formula	symmetry	system	method	volume [Å³/atom]	experimental value
Br4I2NbO2Ta	Cm, no. 8	uniaxial strain ∥ [001]: +0.8%	SevenNet-0+D3(BJ) (machine-learned potential)	27.4	-
AlAs3In4P2	R3m, no. 160	-	PBEsol	25.9	-
B2 CoGa	Pm-3m	-	HSE06	11.4	volume = 11.98 Å³/atom (diffraction)
GeN4SiZn2	I-42m, no. 121	uniaxial strain ∥ [001]: -1%	optB86b-vdW	10.8	-